Measurements on BAs (F-43m) find a volume of 13.63 Å³/atom (diffraction). Calculations on wurtzite boron arsenide (P6_3mc) with WC yield a V/N of 13.8 Å3/atom.
Experiment gives Au2Pb (Fd-3m) a volume of 20.75 Å³/atom (diffraction). With PET-OMAD-S (machine-learned potential), we obtain for cubic Laves phase Au2Pb a V/N of 20.9 Å3/atom.
With MACE-MPA-0 (machine-learned potential), we obtain for MoCu (P4/mmm) a V/N of 13.9 Å3/atom.
When unstrained GeTe (Fm-3m) is measured, the volume is 27.16 Å³/atom (diffraction). Calculations on α-GeTe (R3m) (+1.2% biaxial strain in the (0001) plane) with DFT (r2SCAN) yield a V/N of 28.2 Å3/atom.
Calculations on ordered Ga0.25Al0.75As (P-43m) with GFN1-xTB (tight binding) yield a V/N of 22.2 Å3/atom.
Experimentally, unstrained LiCoO2 (R-3m) has a volume of 8.06 Å³/atom (diffraction). Calculations on layered LCO (R-3m) (-3% biaxial strain in the (10-10) plane) with PET-OMAD-S+D3(BJ) (machine-learned potential) yield a V/N of 7.3 Å3/atom.
Calculations on NiIn2 (I4/mcm) with DFT (LDA) yield a V/N of 17.5 Å3/atom.
Experiment gives InP (F-43m) a volume of 25.41 Å³/atom (diffraction). With GFN1-xTB (tight binding), we obtain for WZ indium(III) phosphide a V/N of 26.7 Å3/atom.
When unstrained TaC (Fm-3m) is measured, the volume is 11.04 Å³/atom (diffraction). Calculations on rock-salt tantalum monocarbide (Fm-3m) (-0.8% biaxial strain in the (001) plane) with DFT-PBE yield a V/N of 11.1 Å3/atom.
With r2SCAN+SOC, we obtain for titanium monophosphide (TiP) (P6_3/mmc) a V/N of 15.5 Å3/atom.
As measured, unstrained Mg (P63/mmc) has a volume of 23.79 Å³/atom (diffraction). With PBE+D3, we obtain for hcp magnesium metal (+1% biaxial strain in the (0001) plane) a V/N of 22.4 Å3/atom.
With DFT-PBE, we obtain for magnesium germanium nitride (MgGeN2) (R-3m) (-0.8% uniaxial strain along [0001]) a V/N of 9.7 Å3/atom.
With optB88-vdW, we obtain for ordered Ga0.5Al0.5P (P-4m2) a V/N of 21.0 Å3/atom.
When CaCu2Si2 (I4/mmm) is measured, the volume is 16.32 Å³/atom (diffraction). With DFT-PBEsol, we obtain for CaCu2Si2 (I4/mmm) a V/N of 15.7 Å3/atom.
Calculations on HfNbCN (P3m1) with DFT-PBEsol yield a V/N of 11.2 Å3/atom.
In experiments on SrPd2P2 (I4/mmm), the volume is 17.48 Å³/atom (diffraction). With DFT (LDA), we obtain for SrPd2P2 (I4/mmm) a V/N of 16.8 Å3/atom.
In experiments on KYS2 (R-3m), the volume is 25.54 Å³/atom (293 K, diffraction). With DFT-PBE, we obtain for KYS2 (R-3m) a V/N of 26.3 Å3/atom.
As measured, unstrained AlSb (F-43m) has a volume of 28.86 Å³/atom (diffraction). Calculations on aluminum antimonide (AlSb) (+3% uniaxial strain along [001]) with PBEsol+SOC yield a V/N of 29.7 Å3/atom.
With DFT-PBE, we obtain for FeSi-type PtAl a V/N of 14.8 Å3/atom.
Measurements on CuGaO2 (R-3m) find a volume of 11.32 Å³/atom (diffraction). Calculations on α-copper gallium oxide with PET-OMAD-S (machine-learned potential) yield a V/N of 10.9 Å3/atom.
As measured, unstrained GaAs (F-43m) has a volume of 22.59 Å³/atom (diffraction). With DFT (r2SCAN), we obtain for gallium(III) arsenide (GaAs) (-2.4% uniaxial strain along [110]) a V/N of 22.5 Å3/atom.
Calculations on 211 MAX phase Ti2AlC with DFT-PBE yield a V/N of 14.0 Å3/atom.
Experimentally, Ca3NSb (Pm-3m) has a volume of 22.87 Å³/atom (diffraction). With r2SCAN+rVV10, we obtain for Ca3NSb (Pm-3m) a V/N of 22.7 Å3/atom.
With DFT-PBE, we obtain for LiLuO2 (I4_1/amd) a V/N of 12.3 Å3/atom.